Formula, Symmetry, System, Functional, Result, experiment
KSe, P-62m, "substitutional cesium impurity at the potassium site (site 1 of 2), 1 in 18", hybrid DFT (HSE06), calculated widest gap near the Fermi level 1.712 eV; calculated gap between filled and empty levels 1.712 eV, -
monoclinic wolframite ScNbO4, -, "substitutional tantalum impurity at the scandium site, 1 in 4", DD-r2SCANH, calculated widest gap near the Fermi level 3.282 eV; calculated gap between filled and empty levels 2.030 eV; net spin moment of the cell 2 μB; largest spin moment on one atom 0.541 μB, "ScNbO4 (P2/c): optical gap = 4.8 eV (from a fit with excitons, not a Tauc plot, at room temperature, by diffuse reflectance, on a powder)"